First-principles data

| crystal | symmetry | case | method | result | expt. |
|---|---|---|---|---|---|
| TaVSi4 | P2 | +3% biaxial strain in the (001) plane | DFT-LDA | computed VBM–CBM gap 0.00 eV | - |
| Mo1 W1 | #67 | (001) biaxial strain, ε = +0.8% | GGA-PBEsol | volume per atom 15.7 Å3/atom | - |
| FeGeSi | Fmmm | - | revPBE | density of states within about 0.4 eV of the Fermi energy 0.423 states/eV per atom; maximum atom-resolved spin moment 1.129 μB | - |
| HfS3 | P21/m | -2% uniaxial strain along [001] | HSE06@PBE | computed direct gap E_g,dir 2.005 eV | HfS3 (monoclinic ZrSe3-type, P21/m): smallest direct gap 2.3 eV (nanostructure, UV-vis-NIR absorption) |
| TaSbO5 | Cmmm | at 10 GPa | GGA-PBE | a-axis length 7.481 Å; unit cell dimension b 8.802 Å; c-axis length 7.466 Å; density 5.170 g cm⁻³; average nearest-neighbor distance 1.879 Å; minimum first-shell distance around Ta 1.837 Å | - |
| As1 Ga1 In1 Sb1 | #160 | - | GGA-PBEsol | DOS at the Fermi level 0.099 states/eV per atom | - |
| Al1 Ga1 N2 | #156 | uniaxial strain ε = -0.75% along [0001] | HSE06@PBE | computed VBM–CBM gap 3.90 eV | - |
| Ga5PSb4 | I-4 | - | GGA-PBEsol | orientationally averaged effective hole mass (harmonic average) 0.050 m_0 | - |
| Au | - | - | LAK | C44 15.78 GPa; polycrystalline Poisson's ratio ν (Hill average) 0.445; polycrystalline longitudinal sound velocity 2.614 km s⁻¹; transverse acoustic velocity v_T in polycrystalline form 0.826 km s⁻¹; θ_D from elastic constants 104.5 K | C44 42 GPa (cubic, single crystal, 296.5 K), Poisson's ratio 0.42 (fcc, as drawn), longitudinal speed of sound 3.24 km/s (approximate), transverse speed of sound 1.2 km/s (approximate), Debye temperature 165 K (fcc, 0 K, calorimetric) |
| Ge1 Si1 Ti2 | #10 | (001) biaxial strain, ε = +1.5% | GGA-PBE | lowest ω_opt(Γ) (< 0 if imaginary) 70.13 cm⁻¹ | - |
| NbTiIr4 | F-43m | - | PET-MAD-S 1.6 (machine-learned potential) | heat of formation -0.36 eV/atom | - |
| B4 Fe2 W1 | #71 | - | GGA-PBEsol | magnetization M 0.18 μB/atom | - |
| NaCuS | P4/nmm | - | PET-MAD-S 1.6 (machine-learned potential) | volume per atom 16.5 Å3/atom | - |
| C3 Si1 | #115 | (001) biaxial strain, ε = +3% | PET-MAD-S 1.6+D3(BJ) (machine-learned potential) | volume per atom 8.3 Å3/atom | - |
| Hg1 S1 | #186 | - | PET-OMat-S (machine-learned potential) | volume per atom 27.0 Å3/atom | Hg1 S1 (F-43m): volume 25.05 Å³/atom (diffraction) |
| S4 Ti1 V1 | - | isolated sheet, same cell size and shape as HfVS4 | GGA-PBE | vacuum work function 5.85 eV | - |